crystal & space group & expt. & method & volume [Å3/atom] \\
\hline
ordered Mg0.5Zn0.5Ge0.5Si0.5P2 & I-4 & - & DFT-LDA & 20 \\
AlNY3 & Pm-3m & - & PET-OMAD-S (machine-learned potential) & 21 \\
In4IrLa2Pd & Amm2 & - & optB88-vdW & 24 \\
AgIn2LaZn & I-4m2 & - & r2SCAN+SOC & 24 \\
Ir2MoZn & P4/mmm & - & DFT (PBEsol) & 14 \\
Mg2SiGeP3Bi & P1 & - & r2SCAN meta-GGA & 24 \\
lithium peroxide (LiO) & P-6m2 & LiO (P63/mmc): volume 8.47 Å³/atom (diffraction) & DFT (PBEsol) & 8 \\
Mo3Rh5 & Amm2 & - & HISS+SOC & 14 \\